Calculated properties

Q: What does MACE-MPA-0 (machine-learned potential) give for MgZn5O6 (Cm)?
A: The average volume per atom is 12 Å³/atom.

Q: What does LDA give for ordered W0.5Mo0.5Te2 (P-6m2)?
A: The ΔHf is -0.2 eV per atom.

Task: estimate the vdW-DF-cx result for AgCrTe2 (P-3m1).
Answer: electronic density of states near the Fermi level (within about 0.2 eV) 0.290 states/eV per atom, mean carrier speed at the Fermi energy 4.107 10⁵ m/s, spin polarisation near the Fermi level 62.43 % and largest atomic spin magnetic moment 3.129 Bohr magnetons

Q: What does MACE-MPA-0 (machine-learned potential) give for YSc2InN4 (P2/m) (+2.25% biaxial strain in the (001) plane)?
A: The average volume per atom is 13 Å³/atom.

Task: estimate the r²SCAN result for LiPdGaCl6 (P-31c).
Answer: ρ 3.642 g cm⁻³, nearest-neighbor distance averaged over all atoms 2.408 angstrom, lattice parameter along the a axis 6.133 angstrom, c lattice constant 11.08 angstrom and mean distance d_avg of the 3 nearest atoms from the Cl site 2.464 angstrom

Q: What does HSE06@PBE give for InAlO3 (R3c) (-0.5% biaxial strain in the (11-20) plane)?
A: The calculated VBM–CBM gap is 4.1 eV.

Q: What does GGA-PBEsol give for In2GaAlSb4 (P-4m2) (+1.2% biaxial strain in the (001) plane)?
A: The lattice parameter along the a axis is 4.530 angstrom, the c lattice constant is 12.49 angstrom, the ρ is 5.268 g cm⁻³, the nearest-neighbor distance averaged over all atoms is 2.722 angstrom, the shortest In–X distance (X in the first shell) is 2.810 angstrom and the longest In bond length in the first coordination shell is 2.814 angstrom.

Q: What does GGA-PBEsol give for γ-TaNO (+1.6% uniaxial strain along [100], other dimensions held) (remark: doubtful)?
A: The electron effective mass m* is 0.83 m_0.

Q: What does PET-OMat-S (machine-learned potential) give for Cs2PbGeI6 (Fm-3m) (+3% biaxial strain in the (001) plane)?
A: The average volume per atom is 50 Å³/atom.

Task: estimate the PBE+D3(BJ) result for hafnium trisulphide (HfS3) (P21/m) (-3% uniaxial strain along [001]).
Answer: longest Hf bond length in the first coordination shell 2.678 angstrom and average transverse strain 0.437 %

Task: estimate the PET-MAD-S 1.6 (machine-learned potential) result for TaWC2 (Pmm2).
Answer: average volume per atom 11 Å³/atom

Task: estimate the TPSS result for CrB-type calcium monosilicide (Cmcm).
Answer: calculated VBM–CBM gap 0.0 eV

Task: estimate the PET-OMat-S (machine-learned potential) result for ZrV6N7 (R-3).
Answer: minimum optical phonon frequency ω_min at the Γ point (imaginary modes negative) 51.97 cm^-1

Q: What does GW (G0W0@PBE) give for Ruddlesden-Popper distrontium stannate (I4/mmm)?
A: The calculated lowest direct bandgap is 4.557 eV.
In experiments on Sr2SnO4 (Cmce), the optical gap is 4.6 eV (roughly, at an unstated temperature, by optical absorption).

Task: estimate the GGA-PBEsol result for Na3LiS4 (P-6m2) (remark: doubtful).
Answer: average electronic part of the relative permittivity 4.410

Task: estimate the GGA-PBE result for ordered MgGe0.5Si0.5O3 (Cc).
Answer: electron effective mass m* 0.44 m_0

Task: estimate the GGA-PBE result for ordered Ti0.5Hf0.5C (R3m).
Answer: electron effective mass m* 0.52 m_0

Q: What does Tersoff (force field) give for bromellite (beryllium monoxide) (+0.8% uniaxial strain along [0001])?
A: The average volume per atom is 7 Å³/atom.
As measured, unstrained BeO (P63mc) has a volume of 6.90 Å³/atom (diffraction).

Task: estimate the MACE-MPA-0 (machine-learned potential) result for Mg5ZnO6 (P-3m1).
Answer: average volume per atom 10 Å³/atom

Q: What does GGA-PBE give for Co5Cu (P-6m2) (-3% biaxial strain in the (0001) plane)?
A: The lattice parameter along the a axis is 2.422 angstrom, the c lattice constant is 12.47 angstrom, the ρ is 9.393 g cm⁻³, the nearest-neighbor distance averaged over all atoms is 2.422 angstrom, the shortest Co–X distance (X in the first shell) is 2.422 angstrom and the longest Co bond length in the first coordination shell is 2.583 angstrom.

Q: What does SevenNet-l3i5 (machine-learned potential) give for RbAgGeF6 (P3m1)?
A: The average volume per atom is 17 Å³/atom.

Task: estimate the GGA-PBE result for L12 PtNi3.
Answer: ΔHf -0.1 eV per atom

Task: estimate the revPBE result for alabandite (manganous sulfide) (+2.4% biaxial strain in the (001) plane) (remark: not the ground state).
Answer: magnetic moment per atom 2.3 μB per atom

Task: estimate the PBE+D3(BJ) result for As2SbTe3 (P3m1).
Answer: ΔHf 0.0 eV per atom

Q: What does HSEsol give for titanium orthosilicate (TiSiO4) (Cmmm)?
A: The calculated lowest direct bandgap is 2.631 eV.

Q: What does r²SCAN give for HfZr2GeO8 (Pmm2)?
A: The calculated lowest direct bandgap is 1.408 eV.

Task: estimate the GGA-PBEsol result for ordered Sc0.6In0.4N (R-3m) (-1.2% uniaxial strain along [0001]).
Answer: directionally averaged hole effective mass (harmonic mean) 0.397 m_0, elastic strain energy 1.840 meV per atom and σ (uniaxial, tension positive) -3.964 GPa

Task: estimate the PET-OMAD-S (machine-learned potential) result for TiSn5N8 (F-43m).
Answer: average volume per atom 13 Å³/atom

Task: estimate the MACE-MPA-0 (machine-learned potential) result for FePtPdNi (Pmmm) (-2.4% biaxial strain in the (001) plane).
Answer: elastic strain energy 14.12 meV per atom and average in-plane normal stress (+ tensile, − compressive) -7.490 GPa

Task: estimate the r²SCAN result for HfNbVTiO8 (Pmmm).
Answer: electronic density of states near the Fermi level (within about 0.4 eV) 0.262 states/eV per atom, spin polarisation near the Fermi level 62.48 % and largest atomic spin magnetic moment 1.291 Bohr magnetons

Q: What does GGA-PBE give for cubic SrTiO3 (Pm-3m) (+2% biaxial strain in the (001) plane)?
A: The elastic strain energy is 10.46 meV per atom and the average in-plane normal stress (+ tensile, − compressive) is 6.453 GPa.

Q: What does PW91 give for MgCdTe2 (R3m)?
A: The calculated VBM–CBM gap is 1.2 eV.